DFT results

We ran B1WC on AgTlTe (Cmcm, no. 63) and found that its theoretical electronic band gap is 0.90 eV.
When ZrNb2C2 (R-3m) is calculated with DFT-HSE06, the theoretical electronic band gap is 0.00 eV.
When PdZn3 (I4/mmm, no. 139) is calculated with r2SCAN+SOC, the theoretical electronic band gap is 0.00 eV.
We ran DFT-HSE06 on CuBiTe (Pmn21, no. 31) and found that its theoretical electronic band gap is 0.00 eV.
We ran N12 on HfZrWC2 (R3m, no. 160) and found that its theoretical electronic band gap is 0.00 eV.
Measurements on InN (F-43m) find a band gap of 0.61 eV (zincblende, direct). When cubic InN is calculated with DFT-HSE06, the theoretical electronic band gap is 0.50 eV.
We ran HISS on Al2In2PAsSb2 (Fmm2) and found that its theoretical electronic band gap is 1.21 eV.
We ran DFT-HSE06 on BeCu2BrCl3 (Cm, no. 8) (ε_biax = -0.8% in the (010) plane) and found that its theoretical electronic band gap is 3.87 eV.
When MnHgCl2 (C2/m) is calculated with DFT (LDA), the theoretical electronic band gap is 0.47 eV.
When Ca3PbF8 (Pm-3m, no. 221) is calculated with DFT-PBEsol, the theoretical electronic band gap is 4.94 eV.
When SnHfF6 (Fm-3m, no. 225) is calculated with DFT-HSE06, the theoretical electronic band gap is 5.84 eV.
When YHfAs (P4/nmm) is calculated with optB88-vdW, the theoretical electronic band gap is 0.00 eV.
We ran rev-vdW-DF2+SOC on PtCoNi2Si2 (P4mm) and found that its theoretical electronic band gap is 0.00 eV.
Measurements on unstrained Mn3Ge (phase not stated) find a band gap of 0 eV (a metal, no gap). When D019 Mn3Ge (-0.75% axial strain in the [0001] direction) is calculated with DFT-HSE06, the theoretical electronic band gap is 0.00 eV.
As measured, unstrained TaPt (phase not stated) has a band gap of 0 eV (a metal, no gap). We ran DFT-PBEsol on TaPt (Pmma) (+2% uniaxial strain along [001]) and found that its theoretical electronic band gap is 0.00 eV.
When SrScSb (I4/mmm) is calculated with DFT-r2SCAN, the theoretical electronic band gap is 0.00 eV.
We ran r2SCANh on Fr2MoOI5 (I4mm, no. 107) (-1.5% axial strain in the [110] direction) (remark: not the ground state) and found that its theoretical electronic band gap is 1.64 eV.
When CaCd2As2 (P-3m1, no. 164) is calculated with HSEsol, the theoretical electronic band gap is 0.89 eV.
We ran evGW0@r2SCAN on Li2ScTlS2Se2 (P1, no. 1) (-0.75% axial strain in the [010] direction) and found that its theoretical electronic band gap is 3.31 eV.
When Ge2N2O (Cmc21, no. 36) (uniaxial ε_[010] = +3%, ε_⊥ = 0) is calculated with DFT-HSE06, the theoretical electronic band gap is 4.31 eV.
We ran DFT-HSE06 on Cs2PtCl2Br2 (Pmm2, no. 25) (ε_biax = -2% in the (001) plane) and found that its theoretical electronic band gap is 3.35 eV.
When PbCd3Se2Te2 (Amm2, no. 38) is calculated with DFT (LDA), the theoretical electronic band gap is 0.77 eV.
When ZnMn4S2Te3 (R3m, no. 160) is calculated with DFT-HSE06, the theoretical electronic band gap is 1.04 eV.
When Cs2SrFeO6 (Fm-3m, no. 225) is calculated with DFT-PBEsol (remark: not the ground state), the theoretical electronic band gap is 0.00 eV.
When CsHgBiF6 (P3) is calculated with GW (G0W0@HSE06), the theoretical electronic band gap is 5.50 eV.
When ZrTaFe2 (P4/mmm, no. 123) is calculated with r2SCAN+SOC, the theoretical electronic band gap is 0.00 eV.
As measured, Mg2Si (Fm-3m) has a band gap of 0.77 eV (extrapolated to 0 K). We ran TM on Mg2Si (Fm-3m) (remark: doubtful: the gap is so narrow that the bands may be crossed or inverted) and found that its theoretical electronic band gap is 0.12 eV.
When K2AlTlI6 (R3, no. 146) (lattice fixed to that of K2ScTlI6) is calculated with HISS, the theoretical electronic band gap is 2.98 eV.
When Li2MgI4 (Cmmm, no. 65) (lattice fixed to that of Li2CdI4) is calculated with DFT-HSE06, the theoretical electronic band gap is 4.41 eV.
When Bi2Ga2AlSb5 (R3m, no. 160) is calculated with DFT-PBEsol, the theoretical electronic band gap is 0.00 eV.
We ran DFT-HSE06 on ordered Ba0.75Sr0.25 (P4/mmm, no. 123) and found that its theoretical electronic band gap is 0.00 eV.
When ScSi2 (P21/m, no. 11) (lattice fixed to that of TiSi2) is calculated with DFT-HSE06, the theoretical electronic band gap is 0.00 eV.